Calculated properties

rocksalt YS by DFT-LDA → volume 19.7 Å³/atom; vs measured: volume 20.65 Å³/atom (diffraction)
TiTaMo₆ intermetallic (space group No. 123), external pressure of 3 GPa by GGA-PBE → volume 15.8 Å³/atom
HfMoCN (space group No. 156), (0001) plane strained biaxially by -1.2% by MACE-MPA-0 (machine-learned potential) → volume 11.3 Å³/atom
AlIn3As4 (space group P-43m) by vdW-DF-C09 → volume 27.3 Å³/atom
barium titanium tin oxide (Ba₂TiSnO₆) (space group No. 25) by GGA-PBE → volume 14.0 Å³/atom
barium platinum phosphide (BaPtP) (space group No. 198) by GGA-PBE → volume 24.4 Å³/atom
18R-ZnS (space group R3m), started as R3m (form 1) by GGA-PBE → volume 20.2 Å³/atom; vs measured: ZnS (16-layer polytype, P63mc): volume 19.78 Å³/atom (diffraction)
bcc Ni, external pressure of 10 GPa by PET-MAD-S 1.6 (machine-learned potential) → volume 10.0 Å³/atom; vs measured: Ni (Fm-3m) at ambient pressure: volume 10.94 Å³/atom (293 K, diffraction)
vacancy-ordered double perovskite Cs2SnCl6 (space group Fm-3m), -1.2% biaxial strain in the (001) plane by vdW-DF-cx → volume 30.6 Å³/atom; vs measured: unstrained Cs2SnCl6 (Fm-3m): volume 30.77 Å³/atom (diffraction)
Hf2ZrSnO8 (space group Pm) by GGA-PBEsol → volume 11.5 Å³/atom
Ag by revPBE → volume 18.4 Å³/atom; vs measured: volume 17.06 Å³/atom (diffraction)
La₂GeSiO₇ (space group No. 8) by SevenNet-0+D3(BJ) (machine-learned potential) → volume 15.3 Å³/atom
mohite (Cu₂SnS₃), (100) plane strained biaxially by -1.6% by GGA-PBEsol → volume 19.2 Å³/atom; vs measured: unstrained Cu2SnS3 (Cc): volume 20.11 Å³/atom (diffraction)
KTiPI (space group No. 160) by DFT-LDA → volume 25.0 Å³/atom
Mn₂PI (space group No. 8) by DFT-LDA → volume 17.3 Å³/atom
Na2CoSnO4 (space group C2/m), +1% biaxial strain in the (001) plane by r2SCAN meta-GGA → volume 11.5 Å³/atom